When In$_3$Ru in #136 (uniaxial ε_[110] = +2.4%, ε$_⊥$ = 0) is calculated with MACE-MPA-0 (machine-learned potential) (remark: without LO-TO splitting), the maximum zone-center phonon frequency (no LO-TO splitting) is 218 cm^-1.
We ran PBEsol on CaCu$_3$Si in #107 (remark: without LO-TO splitting) and found that its maximum zone-center phonon frequency (no LO-TO splitting) is 341 cm^-1.
We ran r2SCAN on Mg4LaCd in P4/mmm (remark: without LO-TO splitting) and found that its maximum zone-center phonon frequency (no LO-TO splitting) is 234 cm^-1.
We ran MEAM (force field) on Al$_2$Fe$_7$ in #164 (remark: without LO-TO splitting) and found that its maximum zone-center phonon frequency (no LO-TO splitting) is 348 cm^-1.
We ran r2SCAN on PtRhScZn in #119 (remark: without LO-TO splitting) and found that its maximum zone-center phonon frequency (no LO-TO splitting) is 256 cm^-1.
When beta-GaN (at 6 gigapascals) is calculated with r2SCAN (remark: without LO-TO splitting), the maximum zone-center phonon frequency (no LO-TO splitting) is 573 cm^-1. Measurements on GaN (F-43m) at ambient pressure find a highest zone-centre phonon of 552 cm⁻¹.
When Nb$_2$W$_3$Zr in #123 is calculated with HISS (remark: without LO-TO splitting), the maximum zone-center phonon frequency (no LO-TO splitting) is 262 cm^-1.
When HfMgN$_2$ in #141 is calculated with PET-OMat-S (machine-learned potential) (remark: without LO-TO splitting), the maximum zone-center phonon frequency (no LO-TO splitting) is 551 cm^-1.